Computed values

Q: What does OFR2 give for SnPtS4 (P-3m1) (+4.5% uniaxial strain along [1-100], other dimensions held)?
A: The calculated band-gap energy is 0.7 eV.

Task: estimate the GGA-PBEsol result for BaInZn2Ge (Imm2).
Answer: atomic volume 23 A^3/atom

Task: estimate the GGA-PBEsol result for tetragonal VGaRu₂ intermetallic (P4/mmm).
Answer: atomic volume 13 A^3/atom

Task: estimate the r²SCAN result for tetragonal NiZnAl₄ intermetallic (I4₁/amd).
Answer: bulk resistivity at room temperature 7 μΩ cm

Q: What does MACE-MPA-0 (machine-learned potential) give for orthorhombic ordered Hg₀.₂₅Zn₀.₇₅Se₀.₂₅Te₀.₇₅ (Amm2)?
A: The formation energy is -0.4 eV per atom.

Task: estimate the HSE result for tetragonal magnesium yttrium silicide (Mg₂YSi₂) (P4/mmm) (+0.8% biaxial strain parallel to (001)).
Answer: calculated band-gap energy 0.0 eV

Q: What does r²SCAN give for In2Al3N5 (R3m) (+2% biaxial strain in the (0001) plane)?
A: The E_strain is 11.14 meV per atom and the average of the two in-plane principal stresses (tension taken as positive) is 6.975 GPa.

Q: What does GGA-PBEsol give for Pb2Sn2HgS5 (Cm) (+1.5% biaxial strain in the (010) plane)?
A: The E_strain is 3.536 meV per atom and the average of the two in-plane principal stresses (tension taken as positive) is 1.487 GPa.

Task: estimate the LDA result for Hg4Zn2S3Se3 (P3m1) (-2.25% biaxial strain in the (0001) plane).
Answer: atomic volume 24 A^3/atom

Task: estimate the LDA result for V6Al2C (Immm) (remark: doubtful: it includes the strain energy of another functional's geometry).
Answer: formation energy -0.3 eV per atom

Task: estimate the HISS+SOC result for orthorhombic BeZn₃Se₂Te₂ (Pmm2) (under an applied pressure of 3 GPa).
Answer: calculated band-gap energy 2.7 eV

Experimentally, NbO (Pm-3m) has a volume of 12.44 Å³/atom (diffraction).
Q: What does SOGGA11 give for cubic NbO (niobium monoxide) (Pm3̄m)?
A: The atomic volume is 12 A^3/atom.